When Ir2CdGa [Cmmm] is calculated with r²SCAN+SOC, the DOS within ~0.4 eV of EF is 0.423 states/eV per atom.

We ran SCAN+rVV10 on CaIrPtO6 [No. 149] and found that its theoretical band gap is 0.2 eV.

When Rb2SeCl4IBr [No. 107] is calculated with r²SCAN+D4, the hole eff. mass (directional harmonic avg.) is 1.438 m_e.

We ran HSE03+SOC on Nb4C3N [No. 65] and found that its theoretical band gap is 0.0 eV.

When Ge4TeSe7 [P3m1] is calculated with r2SCAN meta-GGA, the θD^el is 169.7 K.

When RuTi2 [No. 139] is calculated with DFT (PBEsol), the single-crystal elastic constant C13 is 111.8 GPa, the single-crystal elastic constant C33 is 283.0 GPa, the single-crystal elastic constant C44 is 85.05 GPa, the Poisson's ratio νH in the Hill approximation is 0.285, the longitudinal acoustic velocity (polycrystalline average) is 6.348 km s⁻¹ and the transverse elastic wave velocity in the polycrystal is 3.479 km s⁻¹.

We ran DFT (PBEsol) on CaZr2Ir2 [No. 139] and found that its lowest zone-center optical phonon frequency (negative if imaginary) is 98.16 cm-1.

When Zr4Si2CN [No. 164] (-1.5% biaxial strain parallel to (0001)) is calculated with DFT (PBEsol), the DOS within ~0.2 eV of EF is 0.338 states/eV per atom, the E_strained − E_unstrained is 5.929 meV per atom and the avg. in-plane stress (+ = tension) is -4.214 GPa.

When KAgCu2Br4 [No. 23] is calculated with evGW0@r²SCAN, the theoretical band gap is 3.4 eV.

As measured, InAs (F-43m) has a volume of 27.79 Å³/atom (diffraction). When rock-salt InAs [Fm-3m] is calculated with DFT (PBEsol), the atomic volume is 23 Å³ per atom.

We ran GW (G₀W₀@HSE06) on MgZnGeS4 [I-4] and found that its theoretical band gap is 4.3 eV.

We ran r2SCAN meta-GGA on AgCuHgPbTe4 [No. 82] and found that its mass density is 6.869 g cm⁻³, its mean distance to the closest neighbouring atom is 2.673 angstrom, its lattice parameter a is 6.463 angstrom, its lattice parameter c is 12.61 angstrom and its average distance from the Pb site to its 4 nearest neighbors is 2.932 angstrom.

When MnTeF [No. 156] is calculated with r²SCAN+rVV10 (remark: not the ground state), the magnetic moment per atom is 1.5 μ_B/atom.

We ran GLLB-SC on MgHfSe3 [No. 148] and found that its me* is 0.97 m_e.

We ran HISS on Ru2Pt [No. 139] and found that its DOS within ~0.2 eV of EF is 0.605 states/eV per atom and its mean Fermi speed is 7.461 10⁵ m/s.

We ran PET-OMAD-S+D3(BJ) (machine-learned potential) on MgBi4O8 [No. 2] (+2% equibiaxial strain in (001), other strain components zero) and found that its E_strained − E_unstrained is 8.324 meV per atom and its avg. in-plane stress (+ = tension) is 4.309 GPa.

When Co3IrSb4TeSe3 [No. 146] is calculated with MS2, the me* is 2.79 m_e.

When Ag2ScGaSe2Te2 [No. 5] is calculated with r²SCAN+D3(BJ)-ATM, the me* is 0.77 m_e.

When ordered CsBeBr0.5Cl2.5 [No. 8] is calculated with optPBE-vdW, the mixing enthalpy with respect to C2/m CsBeCl3 and C2/m CsBeBr3 is 3.977 meV per atom.

We ran r2SCAN meta-GGA on LaCaPtAl [No. 160] and found that its formation energy from the elements is -0.7 eV/atom.

When Al2BiSbTe4 [No. 10] is calculated with PET-OMAD-S (machine-learned potential), the bulk modulus K is 54 GPa.

We ran DFT-LDA on InGa3AsSb3 [Cm] and found that its theoretical band gap is 0.0 eV.

We ran r²SCAN+D4 on BiSbSTeSe [No. 8] and found that its theoretical minimum direct energy gap is 0.488 eV.

We ran r2SCAN meta-GGA on MnPd2PtO6 [No. 65] and found that its magnetic moment per atom is 0.5 μ_B/atom.